Formula; Space group; System; Method; Volume [Å³ per atom]; experiment
TaPd2; Immm; -; r2SCAN; 15.5; volume 15.36 Å³/atom (diffraction)
Rb2TcI4Br2; I4/mmm; -; r2SCAN+rVV10; 36.9; -
Cu20O8(AsO4)7(SO4); P1; -; r2SCAN+U; 11.6; -
Zr4HO; I41md; -; r2SCAN; 16.4; -
petedunnite (CaZnSi2O6); -; -; HSEsol; 10.9; volume 11.18 Å³/atom (diffraction)
NbVO4; P21/c; -; r2SCAN+U; 10.8; -
Zr2CdSn3; Pmma; no spin; r2SCAN; 22.6; -
CdSbP; Pna21; -; r2SCAN+rVV10; 28.6; -
EuI3; Cmcm; -; r2SCAN+rVV10; 37.8; -
Li4Ag4In; I4/mmm; -; r2SCAN; 16.9; -
CaTl2; P6_3/mmc; -; r2SCAN+rVV10; 28.2; -
KIn5S8; C2/m; -; r2SCAN+rVV10; 23.5; -
LaBi15O24; P1; -; r2SCANh; 18.0; -
TiMoN2; P-6m2; -; r2SCAN; 9.7; -
LiAg40Au15; P1; -; r2SCAN; 17.3; -
Rb2ZnSnSe4; I-4; -; r2SCAN; 32.2; -
P4S5; P2_1; -; r2SCAN; 26.1; P4S5 (P21/m): volume 23.20 Å³/atom (diffraction)
Mn2TiTe4; C2/m; -; r2SCAN+rVV10; 25.5; -
SrAg5; P6/mmm; -; r2SCAN; 21.6; volume 21.29 Å³/atom (diffraction)
Ti2ZnGa; P4/mmm; -; r2SCAN; 15.5; -
CoNiAs2; P-3m1; -; r2SCAN; 13.8; -
ordered Ga0.5Al0.5N; P3m1; -; HSE06+D3; 10.6; -
ZnBe3Se4; P-43m; -; HSE06; 18.5; -
Ag8In; I4/mmm; -; r2SCAN; 17.8; -
NaV3O7; Pnma; -; r2SCAN+U; 12.5; -
Gd2AgIn3; Pmm2; -; r2SCAN; 24.8; -
ScIn3S6; I41/amd; -; HSE06; 23.7; -
Cd11Zn4PtTe16; I-42m; -; r2SCAN+rVV10; 32.2; -
Zr2GeAs3; P-4m2; -; r2SCAN; 19.1; -
Sr2RhO3; Immm; -; r2SCAN; 15.0; -
Y2NS; R-3m; -; r2SCAN; 17.7; -
Fe8Ga7BTe8O48; P3; -; HSE06; 10.5; -